Simulation summary

titanium trialuminide (TiAl3), (100)-oriented slab, roughly 10 Å in thickness, outermost Al sites occupied by Ag
functional: DFT (PBE)
D(E) averaged from about 0.2 eV below to about 0.2 eV above E_F: 0.754 states/eV per atom
spin polarization near the Fermi level: 8.81 %
maximum local spin moment: 0.716 μ_B

NiAl, (110) film, about 14 Å thick, with Pt for the outermost Al
functional: DFT (PBEsol)
D(E) averaged from about 0.2 eV below to about 0.2 eV above E_F: 0.560 states/eV per atom

(11-20) rhombohedral Al5In2 surface (R-3m), film 4.6 angstroms in thickness
functional: optB88-vdW
remark: doubtful
D(E) averaged from about 0.2 eV below to about 0.2 eV above E_F: 0.477 states/eV per atom

(001) C54 titanium disilicide surface (Fddd), film 6.4 angstroms in thickness
functional: r2SCAN meta-GGA
D(E) averaged from about 0.2 eV below to about 0.2 eV above E_F: 0.807 states/eV per atom

rutile MoO2 (P42/mnm)
functional: DFT (PBE)
remark: doubtful
D(E) averaged from about 0.2 eV below to about 0.2 eV above E_F: 0.306 states/eV per atom
spin polarization near the Fermi level: 67.96 %
maximum local spin moment: 1.146 μ_B

monoclinic HfSe3TeZr (Pm), two-dimensional crystal, thickness of 3 layers
functional: r2SCAN+rVV10
remark: doubtful
D(E) averaged from about 0.2 eV below to about 0.2 eV above E_F: 0.069 states/eV per atom

(001) monoclinic NiPdSi2 surface (P21), film 9.3 angstroms in thickness
functional: DFT (PBE)
D(E) averaged from about 0.2 eV below to about 0.2 eV above E_F: 0.439 states/eV per atom

(111) delta-titanium hydride surface, film 10.2 angstroms in thickness
functional: DFT (PBE)
D(E) averaged from about 0.2 eV below to about 0.2 eV above E_F: 0.748 states/eV per atom

tetragonal CsMnP (P4/nmm)
functional: DFT-LDA
D(E) averaged from about 0.2 eV below to about 0.2 eV above E_F: 0.966 states/eV per atom
spin polarization near the Fermi level: -53.21 %
maximum local spin moment: 1.527 μ_B
experiment: ordered moment = 3.55 μB (powder, for Mn, 5 K, neutron diffraction)

ordered PtGe0.5Si0.5, (100)-oriented slab, approximately 8 Å in thickness, {110}-oriented in the parent tetragonal frame, tantalum in place of the outermost germanium
functional: PW91
D(E) averaged from about 0.2 eV below to about 0.2 eV above E_F: 0.456 states/eV per atom

(110) B2 MnV surface, film 11.9 angstroms in thickness
functional: DFT (PBE)
remark: doubtful
D(E) averaged from about 0.2 eV below to about 0.2 eV above E_F: 0.776 states/eV per atom

nickel monosilicide (NiSi), (100)-oriented slab, ~8 Å thick
functional: DFT (PBEsol)
D(E) averaged from about 0.2 eV below to about 0.2 eV above E_F: 0.546 states/eV per atom

(10-10) L11 CuPt surface, film 4.7 angstroms in thickness
functional: vdW-DF-C09
D(E) averaged from about 0.2 eV below to about 0.2 eV above E_F: 0.866 states/eV per atom

tetragonal dizirconium silicide (Zr2Si) (I4/mcm)
functional: DFT (PBE)
D(E) averaged from about 0.2 eV below to about 0.2 eV above E_F: 0.501 states/eV per atom

(11-20) hexagonal molybdenum phosphide surface, film 4.8 angstroms in thickness
functional: DFT (PBEsol)
D(E) averaged from about 0.2 eV below to about 0.2 eV above E_F: 0.414 states/eV per atom

(100) tetragonal CoNiPt surface (P4/nmm), film 3.9 angstroms in thickness
functional: DFT (PBEsol)
D(E) averaged from about 0.2 eV below to about 0.2 eV above E_F: 1.406 states/eV per atom
spin polarization near the Fermi level: -59.03 %
maximum local spin moment: 1.939 μ_B